Experimentally, V2O3 (C2/c) has a band gap of 0.6 eV (at an unstated temperature). Within HSE06, corundum-type V2O3 (R-3c) is found to have a calculated least direct gap of 1.75 eV.